Calculated properties

Task: estimate the vdW-DF-cx result for monoclinic SnPdCoAg (Pm, No. 6).
Answer: volume 15.8 Å³/atom

Task: estimate the PBE result for thortveitite (Sc2Si2O7) (C2/m, No. 12) (under biaxial strain of +2% in the (001) plane).
Answer: energy relative to the unstrained cell 6.395 meV/atom and mean in-plane stress, positive in tension 4.395 GPa

Q: What does PET-OMAD-S (machine-learned potential) give for tetragonal ZrO2 (P4_2/nmc, No. 137)?
A: The lowest optical phonon at the zone centre (negative if imaginary) is 120.4 cm⁻¹.

Q: What does PBE give for tetragonal CuCdO2 (P4/mmm, No. 123)?
A: The bulk modulus is 136 GPa.

Task: estimate the PBE+U result for Ag5Cr2Ni5O12 (C2).
Answer: lattice constant a 5.274 Å, lattice constant b 9.728 Å, lattice constant c 10.69 Å and β of the conventional cell 102.1 °

Task: estimate the GW (G0W0@PBE) result for rhombohedral AsAlO3 (R3m, No. 160) (3 GPa).
Answer: calculated band gap 5.41 eV

Task: estimate the r2SCAN+rVV10 result for monoclinic FeMgO2 (C2/m, No. 12) (remark: not the ground state).
Answer: largest spin moment on one atom 3.617 μB

Task: estimate the r²SCAN result for K2CuSbCl6 (Fm-3m).
Answer: calculated band gap 0.84 eV

Task: estimate the PET-OMat-S (machine-learned potential) result for monoclinic GaInSc2S6 (Cm, No. 8) (under biaxial strain of -1% in the (001) plane).
Answer: volume 22.2 Å³/atom

Q: What does LDA (VWN) give for Ta4GeC3 (P-43m)?
A: The density of states within about 0.2 eV of the Fermi level is 0.363 states/eV per atom.

Q: What does LDA give for AgFeNiAl (F-43m) (on the lattice of RuFeNiAl)?
A: The calculated band gap is 0.00 eV.

Task: estimate the PBE result for tetragonal FeV2Tm12Mg2 (I4/mmm, No. 139).
Answer: lattice constant a 9.942 Å and lattice constant c 9.125 Å

Q: What does PET-OMat-S (machine-learned potential) give for RuPt3GeSi3 (Pm)?
A: The lowest optical phonon at the zone centre (negative if imaginary) is 46.35 cm⁻¹.

Q: What does HSE06@PBE give for monoclinic HgCd7S8 (Cm, No. 8) (under biaxial strain of +2% in the (010) plane)?
A: The calculated smallest direct gap is 1.716 eV.

Q: What does HSE06 give for HfTi3O8 (Cm)?
A: The calculated smallest direct gap is 4.562 eV.

Q: What does PBE give for hexagonal NaSb3O9 (P6/mmm, No. 191)?
A: The volume is 14.9 Å³/atom.

Task: estimate the PBEsol result for In2AlP3 (P3m1).
Answer: density 4.090 g/cm³, mean distance to the nearest neighbour 2.449 Å, lattice constant a 4.059 Å, lattice constant c 19.89 Å and mean distance from the Al site to its 4 nearest neighbours 2.421 Å

Q: What does HSE03 give for cubic perovskite TiBaO3 (-2.4% strain applied along the [110] axis)?
A: The calculated band gap is 2.89 eV.
Experiment gives unstrained TiBaO3 (Pm-3m) a band gap of 3.41 eV (thermal gap from high-temperature equilibrium conductivity (above 600 C), conductivity minimum vs PO2).

Q: What does r²SCAN give for cubic TaScSn2O6 (Fm-3m, No. 225) (10 GPa)?
A: The lattice constant a is 7.977 Å, the density is 7.318 g/cm³, the mean distance to the nearest neighbour is 2.136 Å, the shortest distance from O to its first shell of neighbours is 1.955 Å, the longest distance from O to its first shell of neighbours is 2.033 Å and the change in volume is -5.035 %.

Task: estimate the SevenNet-0+D3(BJ) (machine-learned potential) result for PbSrZr2O6 (Amm2) (remark: without LO-TO splitting).
Answer: highest zone-center phonon 743 cm-1

Task: estimate the SevenNet-l3i5 (machine-learned potential) result for S2SiO6 (P21/c).
Answer: shear modulus (Hill average) 31.28 GPa, Young's modulus (Hill average) 73.63 GPa, Poisson's ratio (Hill average) 0.177, longitudinal speed of sound in a polycrystal 5.468 km/s, transverse speed of sound in a polycrystal 3.426 km/s and elastic Debye temperature 477.4 K

Q: What does PBEsol give for L12 Pd3Fe (under biaxial strain of +2.4% in the (110) plane)?
A: The volume is 14.4 Å³/atom.

Q: What does optB88-vdW give for rock-salt NbC (Fm-3m) (at 4.5 GPa)?
A: The volume is 11.2 Å³/atom.
Experimentally, NbC (Fm-3m) at ambient pressure has a volume of 11.16 Å³/atom (diffraction).

Task: estimate the LAK result for GaAl4P5 (Imm2) (+0.5% uniaxial strain along [010]).
Answer: hole mass (harmonic mean over directions) 0.363 m_e

Task: estimate the PBEsol result for cubic CdAg (Pm-3m, No. 221).
Answer: elastic constant C44 63.82 GPa

Task: estimate the PBE result for orthorhombic AgCoZr2 (Amm2, No. 38) (under biaxial strain of -1.5% in the (010) plane).
Answer: volume 18.5 Å³/atom

Q: What does EAM (force field) give for tetragonal Cu2MoTi (P4mm, No. 99) (remark: doubtful: it relaxed to a cell whose proportions differ from the given one's by over 8%; without LO-TO splitting)?
A: The highest zone-center phonon is 245 cm-1.

Task: estimate the PBE result for tetragonal ZrZn4N2As2 (P4/mmm, No. 123) (remark: doubtful).
Answer: density of states within about 0.2 eV of the Fermi level 0.122 states/eV per atom

Q: What does LDA give for MnP-type NiSi (under biaxial strain of -0.5% in the (001) plane)?
A: The density of states within about 0.2 eV of the Fermi level is 0.255 states/eV per atom.

Q: What does RPBE give for L12 ZnPt3 (Pm-3m, No. 221)?
A: The density of states within about 0.2 eV of the Fermi level is 0.915 states/eV per atom.

Q: What does PBEsol give for a two-dimensional (2D) nanosheet of Mo2S3Se?
A: The lattice constant a is 3.171 Å, the lattice constant b is 5.488 Å, the mean distance to the nearest neighbour is 2.409 Å, the height between the outermost atoms is 3.272 Å, the shortest distance from Se to its first shell of neighbours is 2.514 Å and the longest distance from Se to its first shell of neighbours is 2.517 Å.

Q: What does PBEsol give for monoclinic AlGaIn2N4 (Cm, No. 8)?
A: The lowest optical phonon at the zone centre (negative if imaginary) is 91.60 cm⁻¹.